First-principles data

Crystal  Symmetry  System  observed  Functional  Remark  Result
RbInSe  Cmcm  -  -  DFT (PBEsol)  without LO-TO splitting  highest zone-center phonon 179 cm-1
Y6AlGaCN  F-43m  -  -  hybrid DFT (HSE06)  -  density of states within about 0.4 eV of the Fermi level 0.253 states/eV per atom; shear modulus (Hill average) 73.27 GPa; Young's modulus (Hill average) 172.8 GPa; highest zone-centre vibration of the computed cell 493.7 cm⁻¹; energy of mixing from Y6AlGaN2 and Y6AlGaC2 in the Fm-3m structure -13.32 meV/atom; Poisson's ratio (Hill average) 0.179
nickel metasilicate  R-3  -0.75% strain applied along the [0001] axis  -  hybrid DFT (HSE06)  -  lattice constant a 4.709 Å; lattice constant c 13.52 Å; density 5.172 g/cm³; mean distance to the nearest neighbour 1.806 Å; shortest distance from Si to its first shell of neighbours 1.758 Å; longest distance from Si to its first shell of neighbours 1.816 Å
Ti2CrN  R-3m  fixed Zr2CrN cell  -  DFT (PBEsol)  -  magnetic moment 0.70 μB/atom
FeTl3  P4_2/mnm  -  -  MACE-MPA-0 (machine-learned potential)  -  lowest optical phonon at the zone centre (negative if imaginary) 17.88 cm⁻¹
MnNi3S4  P-43m  (110)-plane biaxial strain: -0.75%  -  PET-OMat-S (machine-learned potential)  without LO-TO splitting  highest zone-center phonon 427 cm-1
HfNb3Ti2N6  P3m1  fixed HfNb3V2N6 cell  -  hybrid DFT (HSE06)  -  density of states within about 0.4 eV of the Fermi level 0.242 states/eV per atom
CsCdBi  P4/nmm  +5.4% [100]/[001] shear strain  -  DFT (r2SCAN)  -  lowest optical phonon at the zone centre (negative if imaginary) 16.58 cm⁻¹
silicon tetrafluoride  I-43m  -  volume 15.83 Å³/atom (diffraction)  PBEsol+D3(BJ)  -  volume 15.5 Å³/atom
MoRu7  Cmm2  -  -  rMS-RPBEl  -  volume 13.7 Å³/atom
Sc2HfN  Immm  (001)-plane biaxial strain: -2.4%  -  DFT (r2SCAN)  -  lowest optical phonon at the zone centre (negative if imaginary) 159.5 cm⁻¹
SiGe  P3m1  -  -  hybrid DFT (HSE06)  -  density 3.913 g/cm³; mean distance to the nearest neighbour 2.401 Å; lattice constant a 3.919 Å; lattice constant c 16.07 Å; mean distance from the Ge site to its 4 nearest neighbours 2.403 Å